Crystal	Space group	Case	Functional	Calculated minimum direct band gap [eV]	measured
α-germanium telluride(11-20) surface	R3m	12.5 Å thin film	HSE06@PBE	1.021	-
Bi4S3Te3	C2/m	sheet, layer count 1	DFT-LDA	1.256	bulk Bi2Te1.5S1.5 (alloy, R-3m): band gap = 0.2 eV (ARPES at 10-80 K)
La4N2S3	Pnnm	-	HSE03	2.320	-
orthorhombic germanium selenide	-	sheet, 2-layer-thick film	RPBE	1.046	GeSe (Pnma): smallest direct gap = 1.52 eV (nanostructure, 4 layers, diffuse reflectance)